According to HSEsol, hexagonal YH3O3 in P63/m has a calculated band gap Eg of 5.3 eV.
According to BLYP, rock-salt zinc(II) oxide in Fm3̄m has a calculated direct band gap of 1.792 eV. As measured, ZnO (P63mc) has a band gap of 3.37 eV (powder, 10 K, photoluminescence).